FeCoB2 [P21/m], -2% biaxial strain parallel to (100); PET-OMat-S (machine-learned potential); strain energy 10.28 meV per atom; mean in-plane stress σ∥ (positive = tensile) -10.69 GPa
Th2AsO2I [P4mm]; DFT-PBEsol; unit-cell edge length a 4.045 Å; unit-cell edge length c 7.698 Å; mass per unit volume 9.201 g/cm³; average nearest-neighbour interatomic distance 2.618 Å
Hf2ZrTaSe8, ultrathin sheet, uniaxial strain of +1% in the sheet plane, transverse to the shortest primitive vector; DFT-PBEsol; D(E) averaged from about 0.2 eV below to about 0.2 eV above EF 0.315 states/eV per atom; strain energy 0.860 meV per atom; uniaxial stress (tension positive) 0.696 N/m
RbLuSe2 [R-3m], +6.75% [11-20]/[1-100] shear strain; PW91; strain energy 11.43 meV per atom; shear stress 1.815 GPa
FeNiB [Ima2], uniaxial strain ε = -1.2% along [010]; PET-OMat-S (machine-learned potential); V/N 8.9 Å3/atom
MgZnCl4 [C2/m], -0.8% biaxial strain in the (100) plane; PBE+D3(BJ); strain energy 0.810 meV per atom; mean in-plane stress σ∥ (positive = tensile) -0.754 GPa
V3AlC2 [P63/mmc]; PET-OMat-S (machine-learned potential) (remark: without LO-TO splitting); top zone-centre optical mode 720 cm-1
NbZrC [P3m1]; DFT-PBE; heat of formation -0.56 eV/atom
Ti3Nb2N5 [R-3m], -1.6% biaxial strain in the (10-10) plane; DFT-PBEsol; out-of-plane strain ε⊥ for the (10-10) orientation 1.432 %
ottemannite Sn2S3, +2% biaxial strain parallel to (010); rVV10; unit-cell edge length a 9.208 Å; b lattice parameter 3.825 Å; unit-cell edge length c 14.35 Å; mass per unit volume 4.385 g/cm³; average nearest-neighbour interatomic distance 2.615 Å; shortest Sn–X distance (X in the first shell) 2.565 Å [experiment: Sn2S3 (Pnma): a = 8.878, b = 3.751, c = 14.02 Å (diffraction, on the paper's own axes); unstrained Sn2S3 (ottemannite, Pnma): density = 4.87 g/cm³ (synthetic)]
SnHgTeSe, ultrathin sheet, uniaxially strained in-plane by +1.5%, normal to a shortest lattice vector, remaining dimensions unchanged; DFT (LDA) (remark: doubtful: the k-mesh, or the interpolation on it, may be too coarse); D(E) averaged from about 0.2 eV below to about 0.2 eV above EF 0.369 states/eV per atom
BaSrTi2O6 [Pm]; vdW-DF-cx; conduction-band effective mass 0.64 m_e
Mg2CrMoO8 [Amm2]; DFT-r2SCAN; calculated VBM–CBM gap 3.00 eV
Pb2SbVO6 [Pmm2], uniaxial strain ∥ [010]: +1%, transverse dimensions constant; DFT-PBEsol; D(E) averaged from about 0.2 eV below to about 0.2 eV above EF 0.302 states/eV per atom; spin polarisation of the electronic states near the Fermi level 80.53 %; maximum local spin moment 1.124 μB; strain energy 0.704 meV per atom; uniaxial stress (tension positive) 2.079 GPa
Zn3InAlO6 [R3m], at 5 GPa; DFT-PBEsol; V/N 11.5 Å3/atom
Ga3P2As [P3m1], +0.8% biaxial strain in the (0001) plane; GW (G₀W₀@PBE); calculated VBM–CBM gap 1.68 eV
ReAuZn2 [P4/mmm]; LDA (VWN); D(E) averaged from about 0.2 eV below to about 0.2 eV above EF 0.575 states/eV per atom; average electron speed at the Fermi level 4.475 10⁵ m/s
Ag2Ga2SeS3 [P1], P1 order with 58% unlike pairs; DFT (LDA) (remark: doubtful: it includes the strain energy of another functional's geometry); relative energy vs. C2 ordering 72.59 meV per atom
A-type Sc2O3; DFT-PBE; calculated lowest direct bandgap 3.825 eV [experiment: Sc2O3 (Ia-3): band gap = 6.3 eV]
BaAl4 [I4/mmm], (100) in-plane biaxial strain of -4.5%, no out-of-plane cell relaxation; DFT-PBE; average nearest-neighbour interatomic distance 2.761 Å; shortest Ba–X distance (X in the first shell) 3.417 Å; largest Ba–ligand distance in the first coordination shell 3.567 Å
Co2NiPt2CuAl6 [Pmm2], uniaxial strain ε = +2.4% along [001]; DFT-PBEsol; D(E) averaged from about 0.4 eV below to about 0.4 eV above EF 0.415 states/eV per atom; strain energy 4.392 meV per atom; uniaxial stress (tension positive) 4.375 GPa
GaAlN2 [Pmc21]; DFT-HSE06; calculated lowest direct bandgap 4.382 eV
TaWSe2Te2 [P3m1], -1.5% biaxial strain parallel to (0001); PBE+D3(BJ); strain energy 4.137 meV per atom; mean in-plane stress σ∥ (positive = tensile) -1.993 GPa
C14 Laves phase TiFe2 [P63/mmc], uniaxial strain ∥ [0001]: +3.6%, transverse dimensions constant; DFT-PBEsol (remark: doubtful); magnetic moment per atom 0.87 μB per atom